Simulation summary

According to DFT (PBE), VTi3Si4 (Pmmm) has an E_f of -0.47 eV/atom. According to PET-OMat-S (machine-learned potential), Fe6PtNi (P4/mmm) (+1% biaxial strain in the (001) plane) (remark: doubtful: it relaxed to a cell whose proportions differ from the given one's by over 8%) has a cell volume per atom of 12.3 Å3/atom. According to DFT (PBE), AuCu3-type ScGa3 (same cell size and shape as ScAl3) (remark: without LO-TO splitting) has a highest phonon wavenumber at q = 0 (without LO–TO splitting) of 244 cm^-1. Measurements on Si (Fd-3m) find a volume of 20.02 Å³/atom (298 K, diffraction). According to DFT-LDA, Si-XII has a cell volume per atom of 17.4 Å3/atom. When unstrained Sn (beta-Sn, body-centred tetragonal, I41/amd) is measured, the highest zone-centre phonon is 125.1 cm⁻¹ (300 K, Raman scattering). At the PET-OMat-S (machine-learned potential) level, hexagonal diamond Sn (P63/mmc) (-1% biaxial strain in the (11-20) plane) (remark: without LO-TO splitting) shows a highest phonon wavenumber at q = 0 (without LO–TO splitting) of 185 cm^-1. According to PBEsol+D3(BJ)-ATM, ordered Ge0.5Si0.5C (P-6m2) has a cell volume per atom of 13.9 Å3/atom. At the DFT (PBE) level, MgAl (P4/mmm) (remark: doubtful) shows an E − E(R-3m ordering) of -33.20 meV atom⁻¹. Measurements on Mo (Im-3m) find a volume of 15.59 Å³/atom (diffraction). According to DFT (PBE), Mo (Im-3m) has a cell volume per atom of 15.9 Å3/atom. At the r2SCAN meta-GGA level, BeSc2P2S (P-6m2) (at 6 GPa) shows a hole eff. mass (directional harmonic avg.) of 0.381 m₀. According to DFT (PBEsol), Y2InAlN4 (P3m1) (remark: doubtful) has a low-frequency dielectric constant of 13.5. According to revPBE, β-Ge3N4 (P63/m) has a calculated lowest direct band-gap energy E_dir of 2.382 eV. At the r2SCAN meta-GGA level, a 2D sheet of ZrSeTe (ΔL/L_0 = +2% along the in-plane direction orthogonal to a shortest lattice vector, other dimensions clamped) shows an electron work function of 4.93 eV. As measured, Ta (Im-3m) at ambient pressure has a volume of 18.06 Å³/atom (diffraction). According to CHGNet 0.3.0 (machine-learned potential), Ta (Im-3m) (at 20 GPa) has a cell volume per atom of 16.9 Å3/atom. According to PBE+D3(BJ), SrCuO2 (Cmcm) (-1.5% biaxial strain in the (001) plane) has a DOS within ~0.2 eV of E_F of 0.176 states/eV per atom. According to DFT (PBE), ordered PbSe0.5Te0.5 (R-3m) (+1% equibiaxial strain in (0001)) has a cell volume per atom of 32.8 Å3/atom. At the DFT (PBEsol) level, ordered ZnSe0.75Te0.25 (Pmm2) shows a Voigt–Reuss–Hill shear modulus of 27.40 GPa, an E_VRH of 71.46 GPa, a Poisson's ratio (Voigt–Reuss–Hill average) of 0.304, a longitudinal wave velocity of the polycrystalline aggregate of 4.215 km s⁻¹ and a transverse sound velocity v_t of the polycrystalline aggregate of 2.237 km s⁻¹. At the DFT (PBE) level, KBiTe2 (R-3m) (-0.8% equibiaxial strain in (0001)) shows a softest optical mode frequency at q = 0 (negative if unstable) of 63.13 cm^-1. At the DFT (PBE) level, W4Ag (I4/m) shows a DOS within ~0.2 eV of E_F of 0.796 states/eV per atom, a direction-averaged ω_p of 4.490 eV, an in-plane Drude plasma frequency of 4.175 eV, a Drude plasma frequency for light polarized along c of 5.062 eV, a product of resistivity and electron mean free path, averaged over directions of 10.40 10⁻¹⁶ Ω m² and a product of resistivity and electron mean free path in the ab plane of 12.12 10⁻¹⁶ Ω m². At the PET-OMat-S (machine-learned potential) level, Co2MoVP4 (P-6m2) shows a cell volume per atom of 13.0 Å3/atom. According to r2SCAN meta-GGA, ordered NiGe0.125Si0.875 (Pm) (uniaxial [100] strain of +4.5%) (remark: doubtful) has a strain-induced change in total energy of 9.105 meV atom⁻¹. At the r2SCAN meta-GGA level, Y2InGaO6 (P-6m2) (uniaxial [1-100] strain of +2%) shows a hole eff. mass (directional harmonic avg.) of 1.202 m₀, a strain-induced change in total energy of 2.465 meV atom⁻¹ and a uniaxial stress σ (positive in tension) of 3.163 GPa. According to DFT-LDA, WSSe (P3m1) has a cell volume per atom of 18.1 Å3/atom. According to optB88-vdW, MoSn2S6 (C2/m) (uniaxial [100] strain of +1%) has a total magnetic moment per atom of 0.07 Bohr magnetons per atom. At the CHGNet 0.3.0 (machine-learned potential) level, Ta3VO8 (P2/m) shows a softest optical mode frequency at q = 0 (negative if unstable) of 53.59 cm^-1.